2H-SiC(10$\bar{1}$0) surface in P6$_{3}$mc, hydrogen-terminated film, 16.1 Å thick
functional: HSE06@PBE
electron affinity (EA): 2.0 eV

wurtzite HgTe(10$\bar{1}$0) surface, slab thickness = 15.9 Å
functional: GGA-PBE
remark: doubtful: it includes the strain energy of another functional's geometry
surface energy σ: 0.1 J m⁻²

SnSi5Ge6 in Pm
functional: r²SCAN
average bond length from Ge to its 4 closest atoms: 2.444 angstrom

SiGe in I-4m2, (100) surface, 3.9 Å film, hydrogen-capped
functional: GGA-PBEsol
excess energy per unit surface area vs. the bulk and free H$_{2}$ molecules: 0.253 J m⁻²

HfZrS4 in C2/m
functional: PBE+D3(BJ)
cell parameter a: 13.06 angstrom
b-axis length: 3.620 angstrom
lattice constant c: 6.265 angstrom
crystallographic density D$_{x}$: 5.085 g/cm^3
mean NN distance: 2.543 angstrom
β angle of the conventional unit cell: 118.6 degrees

Cs5RbCl6 in P-3m1, S substituting for Cl (site 3 of 3), 1 in 18
functional: r2SCAN+D4
remark: doubtful: it includes the strain energy of another functional's geometry
ΔE$_{sub}$: 3.6 eV

PbSn3O4 in Pmm2, sheet, 1 layer
functional: LDA
remark: doubtful
electron affinity (EA): 3.1 eV

monoclinic KCrF$_{3}$
functional: HSE
largest local spin magnetic moment μ$_{spin}$: 3.745 μ_B
observed: ordered moment 3.34 μB (monoclinic perovskite (I112/m), for Cr, 10 K, neutron powder diffraction)

PdTe$_{2}$, film with its surfaces parallel to the (10$\bar{1}$0) planes, ~11 Å thick, outermost Te replaced by S
functional: WC
near-Fermi-level density of states (DOS, window half-width ≈ 0.2 eV): 0.417 states/eV per atom

cubic NiTi$_{2}$ in Fm$\bar{3}$m, $\mathrm{B_{i}}^{×}$, calculated in a cell of 24 atoms
functional: GGA-PBEsol
remark: doubtful
near-Fermi-level density of states (DOS, window half-width ≈ 0.4 eV): 1.370 states/eV per atom
M$_{tot}$ per cell: 5.474 μ_B
largest local spin magnetic moment μ$_{spin}$: 0.454 μ_B

rhombohedral CuAl$_{3}$(010) surface in R$\bar{3}$m, slab thickness = 4.2 Å
functional: GGA-PBE
remark: doubtful
near-Fermi-level density of states (DOS, window half-width ≈ 0.2 eV): 0.357 states/eV per atom

theta-Al$_{2}$O$_{3}$(100) surface, slab thickness = 5.7 Å
functional: GGA-PBE
electron affinity (EA): 2.8 eV
observed: Al2O3 (amorphous): electron affinity 3 eV

VF4 in P21/c, sheet, 1 layer
functional: LDA
remark: doubtful: it includes the strain energy of another functional's geometry
E$_{f}$: -2.9 eV per atom

hexagonal antiperovskite NaBa$_{3}$N
functional: PET-OMat-S (machine-learned potential)
volume: 44 Å³/atom

trigonal SrZn$_{2}$Sb$_{2}$ in P$\bar{3}$m1
functional: r2SCAN+D4
remark: doubtful
near-Fermi-level density of states (DOS, window half-width ≈ 0.2 eV): 0.025 states/eV per atom

cubic AlAg$_{3}$ in Pm$\bar{3}$m
functional: GGA-PBE
crystallographic density D$_{x}$: 8.500 g/cm^3
mean NN distance: 2.893 angstrom
cell parameter a: 4.091 angstrom
average bond length from Ag to its 12 closest atoms: 2.893 angstrom
average bond length from Al to its 12 closest atoms: 2.893 angstrom
observed: AlAg3 (Mn type (cP20), P4332): density 8.7 g/cm³